First-principles data

## cadmium(II) chloride (R-3m)
PBE+D3(BJ) results
calculated direct band gap: 3.623 eV
experiment: band gap = 6.4 eV (single crystal, near-normal-incidence reflectance)

## ordered Ge0.5Si0.5O2 (1 0 0) surface (P-42_1m), thickness t = 8.7 Å
GGA-PBEsol results
calculated direct band gap: 2.772 eV

## CdZrCSe (11-20) surface (P3m1), thickness t = 4.0 Å
PBE0@PBE results
calculated direct band gap: 2.864 eV

## Na3PS4 (I-43m), (001) surface, 10.4 Å film
PBE+D3 results
calculated direct band gap: 2.485 eV
experiment: bulk Na3PS4 (P-421c): band gap = 4.05 eV (powder, UV-vis diffuse reflectance)

## CaZrNP (11-20) surface (R3m), thickness t = 5.3 Å
GGA-PBE results
calculated direct band gap: 1.196 eV

## Ag4WO4 (I4/mmm), (001) surface, 4.8 Å film
GGA-PBE results
calculated direct band gap: 1.432 eV

## ordered Sb2Se1.5S1.5 (Pmn2_1), 2D form, layer count 1
HSE06@PBE results
calculated direct band gap: 1.724 eV
experiment: Sb2Se1.5S1.5 (alloy, Pnma): band gap = 1.33 eV (nanostructure, optical absorption)

## rock salt lead(II) sulfide (Fm-3m)
HSE06@PBE results
calculated direct band gap: 0.501 eV
experiment: smallest direct gap = 0.41 eV (rocksalt, 300 K, direct)

## silver(I) chloride, (001) slab, approximately 11 Å thick, with Li on the outermost Ag sites
LDA results
calculated direct band gap: 3.099 eV

## MgO (Fm-3m), (001) surface, 8.5 Å film
HSEsol results
calculated direct band gap: 4.931 eV
experiment: bulk MgO (rock-salt, Fm-3m): band gap = 7.8 eV (approximate)

## zinc blende indium(III) nitride (1 1 0) surface, thickness t = 10.6 Å
GGA-PBEsol results
calculated direct band gap: 0.461 eV
experiment: bulk InN (zincblende, F-43m): band gap = 0.61 eV (direct)

## ordered Sn0.5Ge0.5S0.5Te0.5 (11-20) surface (R3m), thickness t = 4.2 Å
LDA results
calculated direct band gap: 1.204 eV

## boron arsenide (P6_3/mmc), 2D form, layer count 1
rev-vdW-DF2 results
calculated direct band gap: 0.801 eV
experiment: bulk BAs (F-43m): smallest direct gap = 4.12 eV (298 K, ellipsometry)

## CaGaGeH (11-20) surface (P3m1), thickness t = 4.2 Å
r²SCAN results
calculated direct band gap: 1.291 eV

## LaSO (1 1 0) surface (Cmce), thickness t = 8.0 Å
r²SCAN results
calculated direct band gap: 2.419 eV

## lithium aluminum oxide (P4_12_12)
HSE06@PBE results
calculated direct band gap: 6.263 eV

## InAlN2 (P3m1), (11-20) surface, 8.3 Å film
HSE06@PBE results
calculated direct band gap: 2.100 eV
experiment: Al0.5In0.5N (alloy, wurtzite, P63mc): optical gap = 2.56 eV (film, sputtered on sapphire, degenerate n-type 10^20-10^21 cm-3, Burstein-Moss shifted)

## In2AlAs3 (I-4m2), (100) surface, 4.2 Å film
optB88-vdW results
calculated direct band gap: 1.705 eV

## In3PAsSb (Cm), (010) surface, 4.4 Å film
r²SCAN results
calculated direct band gap: 1.865 eV

## gallium(II) telluride (R3m), 2D form, layer count 1
optB88-vdW results
calculated direct band gap: 1.582 eV
experiment: GaTe (P63/mmc): smallest direct gap = 1.45 eV (film, optical transmission)

## rhombohedral antimony triselenide (R-3m), 2D form, 3 monolayers
PBE+D3(BJ) results
calculated direct band gap: 0.190 eV
experiment: bulk Sb2Se3 (Pnma): smallest direct gap = 1.22 eV

## Ag2CO3 (P21/m)
GGA-PBE results
calculated direct band gap: 1.221 eV

## silicon dioxide (1 0 0) surface (P2_1), thickness t = 13.1 Å
GGA-PBEsol results
calculated direct band gap: 1.613 eV
experiment: bulk SiO2 (P42/mnm): optical gap = 8.75 eV (single crystal, 290 K, optical absorption threshold)

## ordered InSe0.5S0.5 (1 0 0) surface (Pmn2_1), thickness t = 8.2 Å
HSE06@PBE results
calculated direct band gap: 2.044 eV

## NaAgCl2 (1 1 0) surface (P4/mmm), thickness t = 8.3 Å
HSE06@PBE results
calculated direct band gap: 4.550 eV

## CoNbO4 (C2/m), (110) surface, 10.8 Å film
GGA-PBEsol results
calculated direct band gap: 0.194 eV

## Na2HgO2 (1 1 0) surface (I4/mmm), thickness t = 4.9 Å
vdW-DF-cx results
calculated direct band gap: 2.070 eV

## Bi2InSbS6 (Cm)
vdW-DF-cx results
calculated direct band gap: 0.862 eV

## matlockite-type PbFBr (1 0 0) surface, thickness t = 4.1 Å
AM05 results
remark: doubtful
calculated direct band gap: 2.649 eV

## ordered Hg0.5Zn0.5O (11-20) surface (P3m1), thickness t = 10.0 Å
GGA-PBEsol results
calculated direct band gap: 0.687 eV

## hexagonal-diamond Ge (P63/mmc), (11-20) surface, 10.0 Å film, hydrogen-capped
HSE results
calculated direct band gap: 1.942 eV

## InAl2P3 (11-20) surface (P3m1), thickness t = 4.0 Å
GGA-PBE results
calculated direct band gap: 2.304 eV